DFT results

titanium orthosilicate (TiSiO4) (space group C2/m), +3% [010] uniaxial strain | r2SCAN meta-GGA | mean atomic volume: 10.1 Å³/atom
chromium germanium telluride (CrGeTe3) (space group R-3) | DFT-LDA | mean atomic volume: 26.6 Å³/atom [lab value: volume = 27.36 Å³/atom (270 K, diffraction)]
Ti4TaCN4 (space group Imm2) | DFT (PBE) | mean atomic volume: 10.0 Å³/atom
In3GaAs2Sb2 (space group Cm), (010)-plane biaxial strain: +1.2% | r2SCAN meta-GGA | mean atomic volume: 30.7 Å³/atom
Na2CaSe2 (space group Ibam) | DFT (PBEsol) | mean atomic volume: 29.6 Å³/atom
Ni7Au (space group P4/mmm) | EAM (force field) | mean atomic volume: 11.6 Å³/atom
ordered PbSn0.5Ge0.5 (space group P-4m2), -3% [110] uniaxial strain | r2SCAN meta-GGA | mean atomic volume: 35.0 Å³/atom
Au3InGe4 (space group P-3m1) | DFT (PBEsol) | mean atomic volume: 20.6 Å³/atom
CdZnTe2 (space group R3m), -1.2% biaxial strain in the (0001) plane | DFT (PBE) | mean atomic volume: 32.3 Å³/atom
InSbS3 (space group C2/m) | DFT-LDA | mean atomic volume: 23.6 Å³/atom
Pb2FeNbO6 (space group Fm-3m) | PBE+U | mean atomic volume: 13.2 Å³/atom
ordered Sb2S1.5Se1.5 (space group Pm), -0.5% [010] uniaxial strain | r²SCAN+D3(BJ) | mean atomic volume: 26.0 Å³/atom
Na4SiGeO6 (space group Cm), at 3 GPa | DFT (PBE) | mean atomic volume: 13.3 Å³/atom
YCrO3 (space group Pnma), spins alternating (001) planes | DFT (PBE) | mean atomic volume: 11.1 Å³/atom
ordered Hf0.5Zr0.5C (space group P4/mmm) | PET-OMat-S (machine-learned potential) | mean atomic volume: 12.8 Å³/atom
SiGe3 (space group P3m1), -1.5% biaxial strain in the (0001) plane | DFT-LDA | mean atomic volume: 20.9 Å³/atom